Calculated properties

When Zr2CoSi2 (C2/m) (-2% uniaxial strain along [100]) is calculated with rev-vdW-DF2, the calculated E_gap is 0.0 eV. We ran evGW0@r2SCAN on calcite CCaO3 (R-3c) ((10-10) biaxial strain, ε = +0.75%) and found that its calculated E_gap is 8.4 eV. We ran hybrid DFT (HSE06) on B3CsS5 (P1) and found that its calculated E_gap is 3.5 eV. We ran hybrid DFT (HSE06) on CoNi8Pd3 (C2/m) and found that its calculated E_gap is 0.0 eV. We ran HSE06+D3 on CuAu-ordered AlCuSe2 (P-4m2) (-1.6% strain applied along the [110] axis) (remark: doubtful: the cell may not be fully relaxed) and found that its calculated E_gap is 2.2 eV. In experiments on unstrained AlCuSe2 (phase not stated), the band gap is 2.65 eV (110 K, direct, A transition, phase-shift-difference spectroscopy). We ran hybrid DFT (HSE06) on GaIr2Zn (P4/mmm) (constrained to the Ir2ZnAl lattice) and found that its calculated E_gap is 0.0 eV. We ran hybrid DFT (HSE06) on MgNa2SnTe4 (I-4) (on the lattice of MgAg2SnTe4) and found that its calculated E_gap is 2.4 eV. We ran DFT (r2SCAN) on InAl3As4 (Amm2) (on the lattice of InAl3P4) and found that its calculated E_gap is 1.3 eV. When NbRu2Ta2W (Cmmm) (under 20 GPa pressure) is calculated with r2SCAN+SOC, the calculated E_gap is 0.0 eV. We ran vdW-DF on Nb2ReS8Zr (P3m1) (+1.6% (0001) biaxial strain, out-of-plane dimension fixed) and found that its calculated E_gap is 0.0 eV. We ran DFT-PBEsol on CdCs2O2 (I4/mmm) (constrained to the Rb2CdO2 lattice) and found that its calculated E_gap is 1.7 eV. When B2GaRh2 (I4/mmm) is calculated with HISS+SOC, the calculated E_gap is 0.0 eV. We ran HSE06+D3(BJ) on HI2Nd (P63/mmc) (+1.5% shear deformation between [11-20] and [0001]) (remark: doubtful: the run may have ended in a false, metastable or unconverged electronic or spin state) and found that its calculated E_gap is 2.8 eV. We ran PBEsol+D3(BJ) on Cd3Mg2S4Se (R3m) ((10-10) biaxial strain, ε = -0.75%) and found that its calculated E_gap is 1.1 eV. We ran WC on Sc2CH2 (P-3m1) ((0001) biaxial strain, ε = +0.5%) and found that its calculated E_gap is 0.0 eV. When GaB2N2As (P3m1) is calculated with hybrid DFT (HSE06), the calculated E_gap is 0.0 eV. When AuCu4Li5 (Cmmm) is calculated with hybrid DFT (HSE06), the calculated E_gap is 0.0 eV. When InSiTe3 (P-31m) (-2.4% strain applied along the [1-100] axis) is calculated with vdW-DF2 (remark: doubtful: the gap is so narrow that the bands may be crossed or inverted), the calculated E_gap is 0.0 eV. We ran hybrid DFT (HSE06) on Ta (Im-3m) ((111) biaxial strain, ε = -0.5%) and found that its calculated E_gap is 0.0 eV. Experiment gives unstrained Ta (Im-3m) a band gap of 0 eV (a metal, no gap). We ran r2SCAN+rVV10+SOC on Au2CdZr3 (P4/mmm) and found that its calculated E_gap is 0.0 eV. When NiWS4 (P2/c) is calculated with hybrid DFT (HSE06) (remark: doubtful: a missing or small moment may come from starting with too little spin, or none), the calculated E_gap is 0.0 eV. We ran hybrid DFT (HSE06) on Al3Cu4Hf (P4/mmm) (constrained to the HfIr4Al3 lattice) and found that its calculated E_gap is 0.0 eV. When Nb2WMo (Cmm2) is calculated with PBEsol+DMFT, the calculated E_gap is 0.0 eV. When O5SW2 (P4mm) (+1.5% (110) biaxial strain, out-of-plane dimension fixed) is calculated with AM05, the calculated E_gap is 0.6 eV. We ran PBEsol+U on Ag2ZnSiS2Se2 (C2) and found that its calculated E_gap is 0.9 eV. When O10Sr4Ti3 (I4/mmm) ((001) biaxial strain, ε = +1%) is calculated with hybrid DFT (HSE06), the calculated E_gap is 3.3 eV. As measured, O10Sr4Ti3 (I4/mmm) has a band gap of 3.39 eV (film, 49.3 nm, in the basal plane, ellipsometry and reflectivity). We ran hybrid DFT (HSE06) on Au2SbSn (R-3m) ((11-20) biaxial strain, ε = -1.5%) and found that its calculated E_gap is 0.0 eV. When GeIn2MgO6 (R3) is calculated with hybrid DFT (HSE06), the calculated E_gap is 3.8 eV. When Cd2Se2TeZn (I-4m2) is calculated with HSEsol, the calculated E_gap is 1.3 eV. We ran DFT (r2SCAN) on AgCu2Pt4Ti3 (Pmmm) and found that its calculated E_gap is 0.0 eV. We ran DFT (r2SCAN) on Al4AsBi2Sb (P2/m) (under 1 GPa pressure) and found that its calculated E_gap is 0.0 eV. We ran r2SCAN+SOC on AlB5P5As (Pm) (remark: doubtful: the gap is so narrow that the bands may be crossed or inverted) and found that its calculated E_gap is 0.1 eV.